First-principles data

Cr₂P₂O₇ in P2₁/c, monoclinic by DFT-PBEsol -> average volume per atom 11.5 A^3/atom [measured: Cr2P2O7 (C2/c): volume 11.83 Å³/atom (140 K, diffraction)]
Ba₂MnSeO₆ in P4/mmm, tetragonal by DFT-HSE06 (remark: not the ground state) -> average volume per atom 12.8 A^3/atom
LaIn2BiTe4 in P2/m by vdW-DF-cx -> average volume per atom 34.9 A^3/atom
Ga4Al2AsSb5 in C2, -0.5% biaxial strain in the (001) plane by DFT-r2SCAN -> average volume per atom 27.8 A^3/atom
BaSb in P6̄m2, hexagonal by DFT-PBEsol -> average volume per atom 41.5 A^3/atom
InGa₄AlN₆ in P3, trigonal by DFT (LDA) -> average volume per atom 11.8 A^3/atom
InGa₆As₇ in R3m, rhombohedral by MACE-MPA-0 (machine-learned potential) -> average volume per atom 24.5 A^3/atom
CaCd₂S₃ in C2/m, monoclinic by DFT-r2SCAN -> average volume per atom 21.2 A^3/atom
CS₂ in Pnma, orthorhombic by PBEsol+D3(BJ) -> average volume per atom 23.3 A^3/atom
Rb2AgBiBr6 in Fm-3m by DFT-PBEsol -> average volume per atom 34.7 A^3/atom
Fe₃GeO₄ in I4̄2m, tetragonal, at a pressure of 3 GPa by DFT-r2SCAN (remark: not the ground state) -> average volume per atom 12.5 A^3/atom
Cs₂Sr₂AsSb in P4mm, tetragonal by DFT-r2SCAN -> average volume per atom 45.1 A^3/atom